Calculated properties

1. WRu2Cu (Ama2): DFT-PBEsol theoretical band gap 0.0 eV
2. GaAl₂B₂As₅ (No. 160): PBE0-1/3 theoretical band gap 2.4 eV
3. bismuth indium sulfide (BiInS₃) (No. 11): DFT-PBEsol theoretical band gap 1.2 eV [experimental value: BiInS3 (Pnma): band gap = 1.3 eV (film, 500 nm, optical absorption)]
4. TaSn₃S₅TeSe₂ (No. 6): SOGGA theoretical band gap 0.0 eV
5. tantalum niobium selenide (TaNb₃Se₂) (No. 99): r²SCAN+rVV10 theoretical band gap 0.0 eV
6. cesium potassium gold phosphide (CsKAuP) (No. 11), P = 2 GPa: LMBJ theoretical band gap 1.4 eV
7. vanadium diselenide (No. 62), constrained to the HfSe₂ lattice: DFT (r2SCAN) theoretical band gap 0.0 eV
8. barium gallium tantalum oxide (Ba₂GaTaO₆) (No. 123): SCAN theoretical band gap 1.5 eV